delta′-dititanium nitride (space group I41/amd) by PBEsol → V/N 12 Å3/atom; vs experimental value: volume 12.58 Å³/atom (diffraction)
GeSb2Se2Te2 (space group R3m) by rev-vdW-DF2 → V/N 29 Å3/atom
zinc blende aluminium phosphide (space group F-43m) by r²SCAN+D3(BJ) → V/N 20 Å3/atom
ScNbC2 (space group R-3m) by PET-OMat-S (machine-learned potential) → V/N 12 Å3/atom
In2GaAlAs4 (space group Pmm2) by PBEsol → V/N 25 Å3/atom
NbSSe (space group P-3m1) by PBE+D3(BJ) → V/N 20 Å3/atom
wurtzite CuI (space group P63mc) by PET-MAD-S 1.6+D3(BJ) (machine-learned potential) → V/N 27 Å3/atom; vs experimental value: volume 28.51 Å³/atom (diffraction)
rock-salt RbF (space group Fm-3m) by SevenNet-0+D3(BJ) (machine-learned potential) → V/N 23 Å3/atom; vs experimental value: volume 22.43 Å³/atom (diffraction)
AlGa3Te2Se2 (space group P3m1) by LDA → V/N 26 Å3/atom
Fe2CoPt2Ni3 (space group C2/m) by PBE → V/N 13 Å3/atom
Mg5Cd (space group P-62m) by PET-MAD-S 1.6 (machine-learned potential) → V/N 22 Å3/atom
TiGeSb (space group P4/nmm) by SevenNet-0 (machine-learned potential) → V/N 19 Å3/atom; vs experimental value: volume 18.76 Å³/atom (295 K, diffraction)
CuAu-ordered InGaSb2 by rev-vdW-DF2 → V/N 33 Å3/atom
In3Al2As2Sb3 (space group Imm2) by PBE → V/N 31 Å3/atom
CSi2 (space group Imma) by PBEsol → V/N 12 Å3/atom
Zr3SnSi4S2O14 (space group Pm) by r2SCAN → V/N 13 Å3/atom